{"compound": "hexagonal GaMgY", "space_group": "P-62m", "method": "r2SCAN", "V/N [Å³/atom]": 22.4, "observed": "volume 22.47 Å³/atom (293 K, diffraction)"}
{"compound": "tetragonal SnHgTl2Te4", "space_group": "I-42m", "method": "r²SCAN+rVV10", "V/N [Å³/atom]": 32.7, "observed": "volume 31.54 Å³/atom (175 K, diffraction)"}
{"compound": "CdC4N2H10Cl4F6", "space_group": "C2/c", "method": "r²SCAN+rVV10", "V/N [Å³/atom]": 11.9, "observed": "volume 12.88 Å³/atom (293 K, diffraction)"}
{"compound": "tetragonal Ga5CuSc", "space_group": "P4/mmm", "method": "r2SCAN", "V/N [Å³/atom]": 16.6}